GGA-PBEsol gives ordered BeSiP1.5As0.5 [Pm, No. 6] (P1 site ordering, fraction of unlike pairs = 50%) an energy relative to the ordered C2 structure of 71.32 meV per atom. GLLB-SC gives BaHfSb2O8 [C2/m, No. 12] ((001) biaxial strain, ε = +1.5%) a theoretical direct band gap of 5.383 eV. GGA-PBEsol gives UB12 [Fm-3m, No. 225] a ΔHf of -0.27 eV atom⁻¹. In the lab, it shows a formation enthalpy of -433.2 kJ/mol (298 K). PET-OMAD-S (machine-learned potential) predicts that Cs2TeCl4Br2 [I4/mmm, No. 139] has a frequency of the lowest Γ-point optical mode (negative values denote imaginary frequencies) of 27.15 cm⁻¹. EAM (force field) predicts that ZrFeNi6 [P4/mmm, No. 123] has a second-order elastic constant C44 of 104.6 GPa, a Poisson's ratio νH in the Hill approximation of 0.329, a polycrystalline longitudinal sound velocity of 5.274 km/s, a S-wave velocity of the polycrystalline material of 2.661 km/s and an elastic-constant Debye temperature TD of 390.8 K. LDA gives C22H12S4 [P-1, No. 2] (remark: doubtful: the cell isn't fully relaxed) a theoretical direct band gap of 1.497 eV. GGA-PBEsol predicts that Nb8Fe [Fmmm] (at 4 GPa) has a mean atomic volume of 16.3 Å3/atom. GGA-PBEsol predicts that BaSrCa4P2Bi2 [P4mm] (P4mm order with 100% unlike pairs) has a mean atomic volume of 35.7 Å3/atom. PET-OMAD-S (machine-learned potential) predicts that ordered Hf0.5Zr0.5Mo2O8 [C2, No. 5] ((001) biaxial strain, ε = +0.5%) has a mean atomic volume of 12.9 Å3/atom. GW (G0W0@HSE06) gives Cl [Cmce, No. 64] ([100] axis strained uniaxially by +2.25%) (remark: doubtful: the step to a band edge, which was taken from another method's bands, may not hold here) a theoretical direct band gap of 6.892 eV. MACE-MPA-0 (machine-learned potential) gives Ba2Lu2O5 [Ima2] (+0.75% biaxial strain in the (100) plane) a ΔE vs. the undeformed cell of 0.855 meV per atom and an average in-plane stress (tensile positive) of 0.997 GPa. HSE06 predicts that B1 AlN ([001] axis strained uniaxially by +0.75%) has a mean atomic volume of 8.2 Å3/atom. Experimentally, unstrained AlN (P63mc) has a volume of 10.43 Å³/atom (diffraction). PET-OMat-S (machine-learned potential) predicts that ordered Mg0.75Hg0.25Te0.25Se0.75 [Imm2, No. 44] has a S-wave velocity of the polycrystalline material of 1.768 km/s and an elastic-constant Debye temperature TD of 191.2 K. rev-vdW-DF2 gives S [Cmcm] a mean atomic volume of 23.5 Å3/atom. As measured, S (Fddd) has a volume of 26.15 Å³/atom (293 K, diffraction). GGA-PBEsol predicts that Ag2SiSe3 [Cc] has a mean atomic volume of 23.9 Å3/atom. LDA predicts that CH4N2Se [P-421m, No. 113] has a theoretical direct band gap of 3.451 eV. SevenNet-l3i5 (machine-learned potential) predicts that MnRh2Se4 [C2/m, No. 12] has a mean atomic volume of 20.5 Å3/atom. GGA-PBEsol predicts that Y6IrO12 [R-3, No. 148] ([0001] axis strained uniaxially by +1.5%) has a total magnetic moment per atom of 0.16 μB/atom. r²SCAN gives Y3CoZn2 [P4/mmm, No. 123] (under 2 GPa) a mean atomic volume of 21.1 Å3/atom. MEAM (force field) predicts that MnFeCo3Ni3 [P4mm] (+1.2% biaxial strain in the (001) plane) has a mean atomic volume of 11.3 Å3/atom. r²SCAN predicts that Co7Ge3Si [P-6m2, No. 187] (remark: doubtful) has a ΔHf of -0.04 eV atom⁻¹. r²SCAN+D3(BJ) predicts that Zr2VS4Se2 [P3m1, No. 156] (under 4 GPa) has a total magnetic moment per atom of 0.11 μB/atom. GGA-PBEsol predicts that MnFe5CoGe [P2/m, No. 10] (remark: doubtful: the average over energy may be far from the value at the Fermi level itself, and can even change the other way) has a N(E) within ~0.4 eV of EF of 1.022 states/eV per atom. HSE06 predicts that Sc3TiO [Pm-3m] (remark: not the ground state) has a frequency of the lowest Γ-point optical mode (negative values denote imaginary frequencies) of 204.6 cm⁻¹. r²SCAN gives Ag3P11 [Cm, No. 8] ((001)-plane biaxial strain: -4.5%, cell clamped out of plane) an average nearest-neighbour interatomic distance of 2.210 Å, a distance from silver to the closest atom in its first coordination shell of 2.400 Å and a d_max from Ag to its first coordination shell of 2.516 Å. MACE-MPA-0 (machine-learned potential) gives CsBe4P3 [P4/mmm] a ΔHf of -0.35 eV atom⁻¹. PBEsol+SOC predicts that VSe [P63/mmc, No. 194] ([1-100] axis strained uniaxially by +1.6%) (remark: not the ground state) has a total magnetic moment per atom of 1.29 μB/atom. GGA-PBEsol gives Cr2Cu4Al5In3 [C2] a mean atomic volume of 16.2 Å3/atom. GGA-PBEsol predicts that Ti6Zn2C [Fm-3m, No. 225] has a mean atomic volume of 14.7 Å3/atom. r²SCAN gives CrIr3 [Pm-3m, No. 221] (shear strain of +1.5% between the [110] and [001] directions) a total magnetic moment per atom of 0.33 μB/atom. PET-MAD-S 1.6 (machine-learned potential) gives HfIrSi5 [P4/mmm] a mean atomic volume of 15.7 Å3/atom. MACE-MPA-0 (machine-learned potential) gives Al4Ni3Ag [P-4m2, No. 115] (remark: without LO-TO splitting) an ω_max(Γ) of 392 cm⁻¹.